Calculated properties

Within SevenNet-0 (machine-learned potential), hexagonal Rh<sub>2</sub>Mo (space group #194) is found to have a softest optical mode frequency at q = 0 (negative if unstable) of -38.49 1/cm.

MoPt3 (space group I4/mmm) was studied in MACE-MPA-0 (machine-learned potential), where its softest optical mode frequency at q = 0 (negative if unstable) equals 98.69 1/cm.

Within r2SCAN meta-GGA, orthorhombic Pd<sub>8</sub>CuCo (space group #65) (at 9 gigapascals) is found to have a softest optical mode frequency at q = 0 (negative if unstable) of 93.91 1/cm.

Be4Se3O (space group P-43m) (+2% uniaxial strain along [110]) was studied in r2SCAN meta-GGA, where its softest optical mode frequency at q = 0 (negative if unstable) equals 152.7 1/cm, its mean high-frequency relative permittivity equals 5.471 and its isotropically averaged refractive index n(λ → ∞) equals 2.339.

Within DFT (PBEsol), tetragonal HgLi<sub>2</sub>Br<sub>4</sub> (space group #121) is found to have a softest optical mode frequency at q = 0 (negative if unstable) of 43.36 1/cm, a mean high-frequency relative permittivity of 3.608, an isotropically averaged refractive index n(λ → ∞) of 1.900 and a refractive index difference n<sub>e</sub> − n<sub>o</sub> of 0.015.

Within PET-OMAD-S (machine-learned potential), tetragonal ScSrSb (space group #129) is found to have a softest optical mode frequency at q = 0 (negative if unstable) of 77.64 1/cm.

Within MACE-MPA-0 (machine-learned potential), tetragonal Al<sub>2</sub>Hg<sub>2</sub>Sr (space group #139) is found to have a softest optical mode frequency at q = 0 (negative if unstable) of 41.06 1/cm.

Within DFT (PBEsol), A15 PtV<sub>3</sub> (space group #223) (uniaxial strain ∥ [110]: +0.75%) is found to have a softest optical mode frequency at q = 0 (negative if unstable) of 89.95 1/cm.

zinc blende ZnTe (uniaxial strain ∥ [111]: +1%) was studied in r2SCAN meta-GGA, where its softest optical mode frequency at q = 0 (negative if unstable) equals 172.7 1/cm, its isotropic average of the lattice thermal conductivity tensor at 300 K equals 18.04 W/m·K, its in-plane (⊥ c) lattice thermal conductivity at 300 K equals 18.20 W/m·K, its c-axis lattice thermal conductivity at 300 K equals 17.73 W/m·K and its isotropic average of the lattice thermal conductivity tensor at 300 K in the absence of isotopic disorder equals 18.78 W/m·K. In the lab, unstrained ZnTe (F-43m) shows a thermal conductivity of 18 W/(m K) (300 K). In the lab, unstrained ZnTe (cubic, F-43m) shows a thermal conductivity of 0.18 W/(cm K) (300 K).

monoclinic Pt<sub>3</sub>Ti<sub>2</sub> (space group #12) was studied in EAM (force field), where its softest optical mode frequency at q = 0 (negative if unstable) equals 92.85 1/cm.

rhombohedral B<sub>5</sub>Bi<sub>2</sub>As<sub>2</sub>Sb (space group #160) was studied in MACE-MPA-0 (machine-learned potential), where its softest optical mode frequency at q = 0 (negative if unstable) equals 41.93 1/cm.

Within r2SCAN meta-GGA, rhombohedral RhNiF<sub>6</sub> (space group #148) (at the lattice parameters of ZnRhF<sub>6</sub>) is found to have a softest optical mode frequency at q = 0 (negative if unstable) of 133.2 1/cm.

Within r2SCAN meta-GGA, tetragonal Ga<sub>3</sub>Ti<sub>4</sub>Y<sub>4</sub>Ge (space group #107) (remark: doubtful) is found to have a softest optical mode frequency at q = 0 (negative if unstable) of 89.71 1/cm.

ceria (cerium dioxide) was studied in LDA+U, where its softest optical mode frequency at q = 0 (negative if unstable) equals 308.9 1/cm, its mean high-frequency relative permittivity equals 6.583, its isotropically averaged refractive index n(λ → ∞) equals 2.566 and its refractive index difference n<sub>e</sub> − n<sub>o</sub> equals 0.000. As measured, CeO2 (Fm-3m) has an electronic permittivity of 5.31 (single crystal, transmissivity and reflectivity) and a refractive index of 2.2 (cubic, at 5000 nm).

Within DFT (PBEsol), TiAuZn4 (space group P6/mmm) is found to have a softest optical mode frequency at q = 0 (negative if unstable) of 53.62 1/cm, a phonon contribution to the basal-plane electrical resistivity at 300 K of 27.10 uOhm cm, a c-axis resistivity due to electron-phonon scattering at 300 K of 14.35 uOhm cm, a λ of 0.382 and an electron mean free path at 300 K of 5.889 nm.

trigonal Al<sub>3</sub>P<sub>2</sub>As (space group #156) was studied in DFT (PBEsol), where its softest optical mode frequency at q = 0 (negative if unstable) equals 75.05 1/cm, its mean high-frequency relative permittivity equals 8.735, its isotropic average of the lattice thermal conductivity tensor at 300 K equals 46.48 W/m·K, its in-plane (⊥ c) lattice thermal conductivity at 300 K equals 52.47 W/m·K, its c-axis lattice thermal conductivity at 300 K equals 34.52 W/m·K and its isotropic average of the lattice thermal conductivity tensor at 300 K in the absence of isotopic disorder equals 46.48 W/m·K.